{"formula": "TaNb3C2Se4", "sg": "No. 8", "xc": "LDA", "average DOS within approximately ±0.4 eV of the Fermi level [states/eV per atom]": 0.239}
{"formula": "Mn2FeB2", "sg": "No. 65", "xc": "r2SCAN+rVV10", "net magnetic moment μ [μ_B/atom]": 1.33}
{"formula": "CdMg4SeTe4", "sg": "No. 139", "case": "at a pressure of 4 GPa", "xc": "r2SCAN", "lowest Γ-point phonon frequency excluding acoustic modes (imaginary reported as negative) [cm^-1]": 26.61}
{"formula": "Ba2CaSe3", "sg": "No. 164", "xc": "r2SCAN", "mean atomic volume [Å3/atom]": 33.0}
{"formula": "Y2InS", "sg": "No. 166", "xc": "PBEsol", "average DOS within approximately ±0.2 eV of the Fermi level [states/eV per atom]": 0.481, "Hill-averaged shear modulus GH [GPa]": 37.44, "Young's modulus (Voigt–Reuss–Hill average) [GPa]": 96.03, "C11 [GPa]": 123.6, "C12 [GPa]": 31.27, "C13 [GPa]": 60.90}
{"formula": "BaCu2AlS4", "sg": "No. 121", "xc": "HSE12+SOC", "average DOS within approximately ±0.2 eV of the Fermi level [states/eV per atom]": 0.358}
{"formula": "LaAu2ZnSi", "sg": "No. 119", "xc": "r2SCAN+SOC", "average DOS within approximately ±0.2 eV of the Fermi level [states/eV per atom]": 0.383}
{"formula": "Pb2ZnO2Cl2", "sg": "No. 12", "xc": "LDA", "mean atomic volume [Å3/atom]": 18.7}
{"formula": "pilsenite (Bi4Te3)", "xc": "PET-OMAD-S (machine-learned potential)", "mean atomic volume [Å3/atom]": 33.6, "measured": "volume = 34.22 Å³/atom (diffraction)"}
{"formula": "CdSbBr", "sg": "P21/m", "xc": "PET-OMAD-S+D3(BJ) (machine-learned potential)", "remark": "doubtful: this method may have relaxed the cell to another structure than the given one", "Hill-averaged shear modulus GH [GPa]": 13.29, "Young's modulus (Voigt–Reuss–Hill average) [GPa]": 34.38}
{"formula": "Pt3Pd3Ag3CdIn2", "sg": "Cmm2", "xc": "PBEsol", "remark": "without LO-TO splitting", "highest-frequency Γ mode without LO–TO splitting [cm^-1]": 194}
{"formula": "HfCuAl5", "sg": "P4/mmm", "xc": "PBEsol", "E_f [eV per atom]": -0.23}
{"formula": "Cs2Ni4Se3S", "sg": "No. 38", "xc": "optB86b-vdW", "computed band gap [eV]": 0.00}
{"formula": "MgCrO2", "sg": "No. 123", "xc": "r2SCAN", "remark": "not the ground state", "net magnetic moment μ [μ_B/atom]": 1.00}
{"formula": "InAlP2", "sg": "No. 156", "case": "at a pressure of 4 GPa", "xc": "HSE06", "computed smallest valence-to-conduction band gap at the same k-point [eV]": 2.623, "measured": "Al0.5In0.5P (alloy, F-43m): smallest direct gap = 2.61 eV (film, 6e+17 carriers per cm³, p-type cladding layer in laser structure, photoreflectance)"}
{"formula": "Cd2HgSe3", "sg": "No. 8", "xc": "PET-OMAD-S (machine-learned potential)", "mean atomic volume [Å3/atom]": 28.4}
{"formula": "Cs2MoOBr5", "sg": "No. 107", "case": "under biaxial strain of -3% in the (001) plane", "xc": "PBEsol+SOC", "net magnetic moment μ [μ_B/atom]": 0.11}
{"formula": "HfTa2", "sg": "No. 191", "xc": "HSE06", "lowest Γ-point phonon frequency excluding acoustic modes (imaginary reported as negative) [cm^-1]": -46.47}
{"formula": "Al3P2As", "sg": "Pmn21", "xc": "PBEsol", "bulk modulus K [GPa]": 82}
{"formula": "NaAg3ZrSe4", "sg": "No. 215", "xc": "TASK", "me* [m0]": 0.35}
{"formula": "CsRbAs2F8", "sg": "No. 5", "xc": "SevenNet-l3i5+D3(BJ) (machine-learned potential)", "transverse wave speed cT in a polycrystalline solid [km s⁻¹]": 1.240, "ΘD (elastic) [K]": 152.0}
{"formula": "TaNb4Mo", "sg": "No. 65", "xc": "r2SCAN", "lowest Γ-point phonon frequency excluding acoustic modes (imaginary reported as negative) [cm^-1]": 113.8}
{"formula": "RhPtAl2", "sg": "No. 65", "xc": "SevenNet-0 (machine-learned potential)", "remark": "doubtful: it relaxed to a cell whose proportions differ from the given one's by over 8%", "lowest Γ-point phonon frequency excluding acoustic modes (imaginary reported as negative) [cm^-1]": 76.68}
{"formula": "Ti4AsInN2", "sg": "No. 187", "xc": "PBEsol", "average DOS within approximately ±0.2 eV of the Fermi level [states/eV per atom]": 0.468, "Hill-averaged shear modulus GH [GPa]": 104.9, "Young's modulus (Voigt–Reuss–Hill average) [GPa]": 259.4, "C11 [GPa]": 284.5, "C12 [GPa]": 89.40, "C13 [GPa]": 107.9}
{"formula": "FrCs4HBr4", "sg": "No. 87", "case": "+3% [100] uniaxial strain", "xc": "r2SCAN", "energy relative to the unstrained structure [meV per atom]": 1.990, "uniaxial tensile stress (negative in compression) [GPa]": 0.454}
{"formula": "WSnS4", "sg": "No. 187", "xc": "LDA", "remark": "doubtful: it includes the strain energy of another functional's geometry", "E_f [eV per atom]": -0.52}
{"formula": "lithium monoboride", "sg": "No. 194", "xc": "r2SCAN", "average DOS within approximately ±0.2 eV of the Fermi level [states/eV per atom]": 0.147}
{"formula": "BaNi3Li2", "sg": "No. 191", "case": "with the lattice vectors of BaNi3Zn2", "xc": "LAK", "net magnetic moment μ [μ_B/atom]": 0.04}
{"formula": "Hf3NbN4", "sg": "No. 47", "xc": "r2SCAN+rVV10", "E_f [eV per atom]": -1.80}
{"formula": "Sr2HfZrP4", "sg": "No. 10", "xc": "MACE-MPA-0 (machine-learned potential)", "remark": "without LO-TO splitting", "highest-frequency Γ mode without LO–TO splitting [cm^-1]": 307}
{"formula": "YScN2", "sg": "C2/m", "xc": "r2SCAN", "a-axis length [Å]": 17.29, "lattice constant b [Å]": 3.331, "c-axis lattice parameter [Å]": 5.784, "ρ [g/cm³]": 5.136, "⟨dNN⟩ [Å]": 2.309, "lattice angle β of the conventional cell [deg]": 109.5}
{"formula": "K2CaCl4", "sg": "No. 12", "xc": "PBEsol", "remark": "without LO-TO splitting", "highest-frequency Γ mode without LO–TO splitting [cm^-1]": 251}